Calculated properties

| Formula | Symmetry | Case | Theory | Remark | Result | experiment |
|---|---|---|---|---|---|---|
| thortveitite-type Mn₂P₂O₇ | C2/m | ε_biax = -1% in the (100) plane | SevenNet-0 (machine-learned potential) | - | volume 11.8 Å³/atom | unstrained Mn2P2O7 (C2/m): volume = 11.45 Å³/atom (diffraction) |
| TiTaGeSi₃ | C2 | ε_biax = -1.2% in the (100) plane | GGA-PBE | - | calculated band gap 0.00 eV | - |
| Sc3InGa2N6 | P3m1 | - | DFT-LDA | doubtful: it includes the strain energy of another functional's geometry | energy of formation -1.24 eV/atom | - |
| Pb₄FeRuTa₂O₁₂ | I4/mmm | - | GGA-PBEsol | - | volume 12.7 Å³/atom | - |
| Nb₂CS MAX phase | - | - | rSCAN | - | density of states within about 0.2 eV of the Fermi level 0.390 states/eV per atom | - |
| K4SnO4 | P-1 | - | GGA-PBEsol | - | volume 19.9 Å³/atom | volume = 19.83 Å³/atom (diffraction) |
| GeHfO₄ | Cmmm | - | LDA+U | - | mean electron mass 0.33 m_e | - |
| epsilon-W₂C | - | - | LAK | - | volume 12.6 Å³/atom | - |
| BeO | P4₂/mnm | ε_biax = +2% in the (001) plane | GGA-PBE | - | calculated band gap 6.84 eV | unstrained BeO (wurtzite, P63mc): band gap = 10.63 eV (77 K, direct) |
| Cu₂TlSe₂ | I4/mmm | +1.5% [100] uniaxial strain | r²SCAN | - | volume 21.4 Å³/atom | - |
| TiNbS₄ | Cmmm | - | GGA-PBE | doubtful: it includes the strain energy of another functional's geometry | energy relative to the R-3m structure -266.6 meV/atom | - |
| SrPbZr₂O₆ | I4̄2m | - | GGA-PBE | doubtful: it includes the strain energy of another functional's geometry | energy of formation -2.87 eV/atom | - |
| BiFeO3 | P4mm | +1.6% biaxial strain in the (001) plane, other dimensions held | mBJ | - | mean electron mass 0.77 m_e | - |
| AgIn | C2/m | - | GGA-PBEsol | - | density of states within about 0.4 eV of the Fermi level 0.349 states/eV per atom | - |
| ZrMoSi₄ | P2 | +1.6% strain along [001], no Poisson relaxation | GGA-PBEsol | - | density of states within about 0.4 eV of the Fermi level 0.319 states/eV per atom | - |
| NaLaTi₂O₆ | I4̄2m | ε_biax = +2.4% in the (100) plane | rev-vdW-DF2 | - | energy relative to the unstrained cell 13.49 meV/atom; mean in-plane stress, positive in tension 7.544 GPa | - |
| HfTi₂TaSi₄ | Pmmm | - | r²SCAN | - | density 7.556 g/cm³; mean distance to the nearest neighbour 2.598 Å; lattice constant a 3.651 Å; lattice constant b 4.543 Å; lattice constant c 7.520 Å; mean distance from the Ta site to its 10 nearest neighbours 2.828 Å | - |
| MnZrO₃ | R3c | ε_biax = -2% in the (0001) plane | GGA-PBE | - | volume 12.1 Å³/atom | - |
| WSeTe | - | ultrathin sheet, ε_biax = +2% in plane | CHGNet 0.3.0 (machine-learned potential) | - | lowest optical phonon at the zone centre (negative if imaginary) 93.28 cm⁻¹ | - |
| ordered AlP₀.₄As₀.₆ | Imm2 | at the lattice parameters of Ga₅P₂As₃ | GGA-PBEsol | doubtful | mean electron mass 0.33 m_e | - |
| AlB₂As₃ | P3m1 | (0001) plane strained biaxially by +1.6%, remaining dimensions unchanged | rVV10 | - | calculated band gap 0.00 eV | - |
| ordered Ga₀.₅Al₀.₅P | R3m | - | PET-MAD-S 1.6 (machine-learned potential) | - | elastic constant C44 42.41 GPa | - |
| InGaO3 | P63/mmc | +1.6% biaxial strain in the (0001) plane, other dimensions held | r²SCAN | - | mean electron mass 0.21 m_e | - |
| Mo₆SbS₈ | R3̄ | (0001) plane strained biaxially by +4.5%, remaining dimensions unchanged | r²SCAN | - | mean distance to the nearest neighbour 2.448 Å; shortest distance from S to its first shell of neighbours 2.415 Å; longest distance from S to its first shell of neighbours 2.659 Å | - |
| ordered Mg₀.₅Zn₀.₅O | Pmc2₁ | - | HSE06@PBE | - | calculated band gap 3.87 eV | Mg0.5Zn0.5O (alloy): band gap = 4.5 eV (film, metastable solid solution) |
| ordered W₀.₅Mo₀.₅Se₂ | P6̄m2 | - | PBE+D3(BJ) | - | density 8.324 g/cm³; mean distance to the nearest neighbour 2.532 Å; lattice constant a 3.279 Å; lattice constant c 12.76 Å; mean distance from the Se site to its 3 nearest neighbours 2.532 Å | - |
| SnSSe | - | ultrathin sheet, uniaxial strain of +2.25% in the sheet plane, transverse to the shortest primitive vector, no Poisson relaxation | HSE06@PBE | - | ionization energy 6.63 eV | - |
| MnZnSb₂O₇ | C2 | +1.6% [010] uniaxial strain | DFT-LDA | - | volume 13.7 Å³/atom | - |
| Pb₂HfTiO₆ | Fm3̄m | (001) plane strained biaxially by -2.25%, remaining dimensions unchanged | GGA-PBEsol | - | mean in-plane stress, positive in tension -11.44 GPa | - |
| double perovskite Ba2FeMoO6 | Fm-3m | at 4 GPa | HSE | - | net moment 0.40 μB/atom | Ba2FeMoO6 (Fm-3m) at ambient pressure: saturation moment per atom = 0.372 μB (polycrystal, 10 K, SQUID magnetometry) |
| monoclinic ZrO₂ | P2₁/c | - | r²SCAN | - | volume 11.8 Å³/atom | volume = 11.88 Å³/atom (diffraction) |
| In₃Ga₂AlP₆ | Cm | +2% [100] uniaxial strain | GFN1-xTB (tight binding) | - | energy relative to the unstrained cell 3.074 meV/atom; uniaxial stress, positive in tension 2.061 GPa | - |